DFT results

monoclinic PbGeSi (Cm)
functional: DFT (r2SCAN)
mean nearest-neighbour (NN) distance of lead for a coordination number of 4: 2.749 angstrom

cubic La4Mg3Zn (Im-3m), neutral vacant La site (VLa), 32-atom cell
functional: r2SCAN+SOC
electronic density of states near the Fermi level (within about 0.4 eV): 0.989 states/eV per atom

matlockite-type SrFBr(100) surface, 8.4 Å film
functional: DFT-PBEsol
computed band gap Eg: 4.4 eV

tetragonal AgCuIn4 (I422)
functional: PET-OMAD-S (machine-learned potential)
cell volume per atom: 20 A^3/atom

monoclinic ZrPtS2Se2 (Pm), nanosheet, 1 layer
functional: DFT (LDA)
remark: doubtful: it includes the strain energy of another functional's geometry
ΔHf: -0.9 eV atom⁻¹

luzonite-type AlGa3As4
functional: DFT-PBE
D_calc: 4.659 g/cm3
average nearest-neighbour interatomic distance: 2.488 angstrom
a-axis length: 5.759 angstrom
mean nearest-neighbour (NN) distance of gallium for a coordination number of 4: 2.497 angstrom
mean nearest-neighbour (NN) distance of aluminum for a coordination number of 4: 2.483 angstrom

stishovite (SiO2)
functional: DFT-PBE
cell volume per atom: 8 A^3/atom
expt.: volume = 7.75 Å³/atom (diffraction)

chalcopyrite CuInTe2(110) surface, 4.5 Å film
functional: DFT-PBEsol
IP: 4.9 eV

Na4ZrCO6 (C2), (100) surface, 4.7 Å film
functional: PBE0@PBE
conduction band minimum below the vacuum level: 1.1 eV

wurtzite AlP (P63mc), (10-10) surface, 13.4 Å film
functional: PBE+D3(BJ)
computed minimum direct band gap: 1.920 eV
expt.: bulk AlP (zincblende, F-43m): smallest direct gap = 3.62 eV (298 K)

orthorhombic Co2PtPd (Pmmm)
functional: EAM (force field)
cell volume per atom: 13 A^3/atom

cubic Ga4SbAs3 (P-43m)
functional: RPBE
remark: doubtful: it includes the strain energy of another functional's geometry
formation energy referenced to the F-43m phases of GaAs and GaSb: 22.23 meV atom⁻¹

monoclinic HfTa2NbC4 (C2/m), neutral Hf antisite on the Ta site (HfTa), 32-atom cell, from the pure elements
functional: DFT-PBEsol
formation energy: -0.6 eV

InGaAl2P4 (Cm), (010) surface, 7.9 Å film
functional: DFT (r2SCAN)
IP: 5.8 eV

monoclinic La2O3 (C2/m), neutral La interstitial (La_i), under -2.4% of biaxial strain in the (10-10) plane, 30-atom cell
functional: DFT (LDA)
max. displacement of host atoms: 0.229 angstrom

CdSiNSb (P3m1), (11-20) surface, 3.9 Å film
functional: SevenNet-0 (machine-learned potential)
γ_surf: 0.3 J/m2